Ca₄MgAg₃ (#123) | r2SCAN+D3(BJ) | density of states within about 0.4 eV of the Fermi level 0.696 states/eV per atom
HfZrS₂Se₂ (#8) | HSE06+D3 | volume 24 Å³ per atom
Hf₃P (#63), (010) face, 5.1 Å thick | SOGGA | work function 4.0 eV
CaAg₂Sn₂ (#69) | PBEsol+D3(BJ) | calculated band gap 0.0 eV
K2Pd3Te4 (Fmmm), (001) surface, 13.5 Å film | optB88-vdW | electron affinity 3.4 eV
Mo6RhPb (Pm-3) | r²SCAN | density 11.35 g/cm³ | mean distance to the nearest neighbour 2.556 Å | mean distance from Rh to its 12 nearest neighbours 2.814 Å | mean distance from Pb to its 12 nearest neighbours 2.843 Å
Rb₂Li₄SbBi (#25), neutral Rb vacancy (site 2 of 2), 32-atom simulation cell | PBEsol (remark: doubtful) | net spin moment of the cell 0.438 μB | largest spin moment on one atom 0.038 μB
Sc₄CSe₂S (#119) | r²SCAN | density of states within about 0.4 eV of the Fermi level 0.385 states/eV per atom
RhNiCu₂ (#12), (010) face, 7.7 Å thick | SevenNet-l3i5 (machine-learned potential) | surface energy 1.9 J/m²
LaRu₂Sb₂ (#129), neutral La vacancy, 30-atom simulation cell | HSE06 | density of states within about 0.4 eV of the Fermi level 0.469 states/eV per atom
Co₂PtNi₄ (#44), (010) face, 8.7 Å thick | r2SCAN-L | work function 4.8 eV
MgLaAg (#189) | BEEF-vdW | density of states within about 0.4 eV of the Fermi level 1.042 states/eV per atom
triclinic NbS₃, Ti-on-Nb substitution (site 2 of 2), 1 of 8 replaced | vdW-DF2 (remark: doubtful: it includes the strain energy of another functional's geometry) | substitution energy -0.7 eV
MgPb₃S₂Se₂ (#160), (112̄0) face, 10.3 Å thick | PET-MAD-S 1.6 (machine-learned potential) | surface energy 0.4 J/m²
layered perovskite Sr2RuO4 (I4/mmm), Re substituting for Ru, 1 in 5 | r²SCAN (remark: doubtful) | largest spin moment on one atom 0.983 μB
Zn₃Se₂Te (#9) | LDA (remark: doubtful: it includes the strain energy of another functional's geometry) | energy of formation -0.6 eV per atom
WSSe (#62), two-dimensional crystal, 1-layer slab | rev-vdW-DF2 | calculated smallest direct gap 1.720 eV [lab value: WSSe (alloy, P63/mmc): optical gap = 1.77 eV (1 layer, micro-photoluminescence peak)]
KMnCl₃ (#140), neutral Mn vacancy, 30-atom simulation cell | OFR2 | net spin moment of the cell 3 μB | largest spin moment on one atom 4.344 μB
Cd4Zn3Te7 (R3m), In substituting for Cd (site 1 of 4), 1 in 12 | r²SCAN | calculated widest gap near the Fermi level 0.985 eV | calculated gap between filled and empty levels 0.000 eV
MnFeS3 (P21/m), (010) surface, 8.1 Å film | HSEsol | largest spin moment on one atom 3.363 μB
RuCoGaGe (#216), (110) face, 6.2 Å thick | PBEsol | surface energy 1.4 J/m²
Hf3Te2 (I4/mmm), Mo substituting for Hf (13-fold site), 1 in 15 | r2SCAN+rVV10 | density of states within about 0.4 eV of the Fermi level 0.471 states/eV per atom
MgTi3O6 (R-3) | HSE06 | lattice constant a 5.180 Å | lattice constant c 13.86 Å | density 4.084 g/cm³ | mean distance to the nearest neighbour 1.971 Å | shortest distance between two atoms 1.947 Å
Ti₂Rh₄Ni₂B (#139), (101) face, 8.8 Å thick | HSE06 | calculated band gap 0.0 eV